DFT results

1. monocalcium ferrite (Cmcm), [001] axis strained by +2%, remaining dimensions unchanged: PBEsol net spin moment 1.11 μB/atom
2. Fe2GeO5 (Cmc2_1): r²SCAN net spin moment 0.00 μB/atom
3. Cr2PBr2I (Pmm2), +3% [100]/[001] shear strain: rev-vdW-DF2 net spin moment 1.00 μB/atom
4. CoNiBr4, 2D sheet: PBE net spin moment 0.83 μB/atom
5. BiRuO3 (R3m), on the lattice of BiAlO3: LDA+U (remark: doubtful) net spin moment 0.00 μB/atom
6. FePtNi6 (Pmm2), (001) biaxial strain, ε = -1%: PBE net spin moment 0.87 μB/atom
7. Sr3Fe4Al4 (I-43m): PBE net spin moment 0.58 μB/atom
8. LiCoF4 (P2_1/c), uniaxial [100] strain of -1%: r²SCAN (remark: not the ground state) net spin moment 0.67 μB/atom
9. Mg2Gd3Tl2 (P6_3/mmc): PBE+U net spin moment 0.00 μB/atom
10. Sr2CaMn2O7 (Cmcm): PBE+U net spin moment 0.00 μB/atom
11. half-Heusler NiMnSb (F-43m), at 20 GPa: PBEsol net spin moment 1.31 μB/atom; vs observed: NiMnSb (F-43m) at ambient pressure: saturation moment per atom 1.34 μB (polycrystal, 5 K, SQUID magnetometry)
12. YBaCuFeO5 (P4mm), (001) biaxial strain, ε = +1.2%: PBEsol net spin moment 0.49 μB/atom
13. ScZrVMn (Pmmm): LDA (remark: not the ground state) net spin moment 0.82 μB/atom
14. Ca3LaCr2O8 (Amm2): r²SCAN net spin moment 0.04 μB/atom
15. Hf2VNbO8 (Pmm2): PBE+U net spin moment 0.17 μB/atom
16. MnBiSbTe4, 2D sheet, +3.6% equibiaxial in-plane strain: HSE06 net spin moment 0.71 μB/atom
17. FeNi2 (I4/mmm), +0.8% biaxial strain in the (001) plane: PBEsol net spin moment 1.26 μB/atom; vs observed: unstrained FeNi2 (alloy, Fm-3m): saturation moment per atom 1.444 μB (2 K, SQUID)
18. CrTaO4 (I41md), +3% biaxial strain in the (001) plane: PBE net spin moment 0.50 μB/atom
19. Co2NiCu (R3m), (10-10) biaxial strain, ε = +1.6%: PBEsol net spin moment 0.91 μB/atom
20. TiV3O8 (Pmmm): PW91 net spin moment 0.25 μB/atom
21. gamma′-Fe4C, uniaxial [110] strain of +2.4%: AM05 net spin moment 1.61 μB/atom
22. MnFe3 (P4/mmm): PBEsol net spin moment 1.78 μB/atom
23. La2MnSb4 (P-4m2), +5.4% [100]/[001] shear strain: PBEsol net spin moment 0.00 μB/atom
24. TiPt2SeTe5 (P3m1), fixed HfPt2SeTe5 cell: LDA net spin moment 0.00 μB/atom